DFT results

G0W0@r2SCAN run on ZnGe2(NH3)2(CH3)2SeS3 in P1, start: r²SCAN finished: least direct gap by G0W0 from r2SCAN = 4.93 eV, excess of the least direct gap over the band gap by G0W0 from r2SCAN = 0.00 eV
G0W0@r2SCAN run on Cs3Pb2RbSn2 in Cc, start: r²SCAN finished: least direct gap by G0W0 from r2SCAN = 1.73 eV, excess of the least direct gap over the band gap by G0W0 from r2SCAN = 0.18 eV
G0W0@r2SCAN run on S3Tm2 in Ia-3, start: r²SCAN (remark: 4f levels left out) finished: least direct gap by G0W0 from r2SCAN = 3.87 eV, excess of the least direct gap over the band gap by G0W0 from r2SCAN = 0.00 eV
G0W0@r2SCAN run on Ag6Cu2F32K5Tb in P2 (remark: 4f levels left out) finished: least direct gap by G0W0 from r2SCAN = 5.66 eV, excess of the least direct gap over the band gap by G0W0 from r2SCAN = 0.02 eV
G0W0@r2SCAN run on PbSr3Te4 in Pm-3m, start: r²SCAN finished: least direct gap by G0W0 from r2SCAN = 2.17 eV, excess of the least direct gap over the band gap by G0W0 from r2SCAN = 0.00 eV
G0W0@r2SCAN run on CsS4Ta in P21 finished: least direct gap by G0W0 from r2SCAN = 2.91 eV, excess of the least direct gap over the band gap by G0W0 from r2SCAN = 0.05 eV
G0W0@r2SCAN run on Cs6Pb3SnTe in P63mc, start: r²SCAN finished: least direct gap by G0W0 from r2SCAN = 1.74 eV, excess of the least direct gap over the band gap by G0W0 from r2SCAN = 0.00 eV
G0W0@r2SCAN run on Br2I2RbTl in Pnma finished: least direct gap by G0W0 from r2SCAN = 3.87 eV, excess of the least direct gap over the band gap by G0W0 from r2SCAN = 0.00 eV
G0W0@r2SCAN run on LiLu(NO3)4 in P1, start: r²SCAN finished: least direct gap by G0W0 from r2SCAN = 7.96 eV, excess of the least direct gap over the band gap by G0W0 from r2SCAN = 0.03 eV
G0W0@r2SCAN run on BeCN2 in R-3m finished: least direct gap by G0W0 from r2SCAN = 6.23 eV, excess of the least direct gap over the band gap by G0W0 from r2SCAN = 1.54 eV
G0W0@r2SCAN run on K5Ti2F13 in Cm finished: least direct gap by G0W0 from r2SCAN = 7.99 eV, excess of the least direct gap over the band gap by G0W0 from r2SCAN = 0.00 eV
G0W0@r2SCAN run on cubic F6K2Si finished: least direct gap by G0W0 from r2SCAN = 12.97 eV, excess of the least direct gap over the band gap by G0W0 from r2SCAN = 0.00 eV; vs experiment: optical gap = 9.6 eV (powder, 7.3 K, exciton peak in synchrotron VUV luminescence excitation spectrum)
G0W0@r2SCAN run on K2TbNb5O15 in P4/mbm (remark: 4f levels left out) finished: least direct gap by G0W0 from r2SCAN = 3.86 eV, excess of the least direct gap over the band gap by G0W0 from r2SCAN = 0.34 eV
G0W0@r2SCAN run on BaCsF22H6NSi2 in P1 finished: least direct gap by G0W0 from r2SCAN = 10.77 eV, excess of the least direct gap over the band gap by G0W0 from r2SCAN = 0.02 eV
G0W0@r2SCAN run on K5Ag4TbCu4F32 in P4, start: r²SCAN (remark: 4f levels left out) finished: least direct gap by G0W0 from r2SCAN = 5.44 eV, excess of the least direct gap over the band gap by G0W0 from r2SCAN = 0.01 eV
G0W0@r2SCAN run on Al2MgSe4 in R-3m, start: r²SCAN finished: least direct gap by G0W0 from r2SCAN = 2.83 eV, excess of the least direct gap over the band gap by G0W0 from r2SCAN = 0.00 eV
G0W0@r2SCAN run on K4SrCr3O12 in P-3, start: r²SCAN finished: least direct gap by G0W0 from r2SCAN = 6.11 eV, excess of the least direct gap over the band gap by G0W0 from r2SCAN = 0.00 eV
G0W0@r2SCAN run on Na2O7Se2 in Fdd2 finished: least direct gap by G0W0 from r2SCAN = 7.25 eV, excess of the least direct gap over the band gap by G0W0 from r2SCAN = 0.08 eV
G0W0@r2SCAN run on double perovskite Ba2MgO6Te, start: r²SCAN finished: least direct gap by G0W0 from r2SCAN = 4.74 eV, excess of the least direct gap over the band gap by G0W0 from r2SCAN = 0.00 eV
G0W0@r2SCAN run on LiN2O6Rb in I-42d finished: least direct gap by G0W0 from r2SCAN = 8.15 eV, excess of the least direct gap over the band gap by G0W0 from r2SCAN = 0.00 eV
G0W0@r2SCAN run on CuGe12P3Si16 in P1 finished: least direct gap by G0W0 from r2SCAN = 0.77 eV, excess of the least direct gap over the band gap by G0W0 from r2SCAN = 0.16 eV
G0W0@r2SCAN run on MoNa3O5 in I4/mmm finished: least direct gap by G0W0 from r2SCAN = 5.34 eV, excess of the least direct gap over the band gap by G0W0 from r2SCAN = 0.00 eV
G0W0@r2SCAN run on Cs2XeF6 in Cmce finished: least direct gap by G0W0 from r2SCAN = 5.27 eV, excess of the least direct gap over the band gap by G0W0 from r2SCAN = 0.00 eV
G0W0@r2SCAN run on AsMg2N3 in Cmc21 finished: least direct gap by G0W0 from r2SCAN = 4.84 eV, excess of the least direct gap over the band gap by G0W0 from r2SCAN = 0.12 eV